* NaCrSe2 (P-3m1), at 1.5 GPa: DFT-r2SCAN atomic volume 20.3 Å³ per atom [experimental value: NaCrSe2 (R-3m) at ambient pressure: volume = 20.50 Å³/atom (300 K, diffraction)]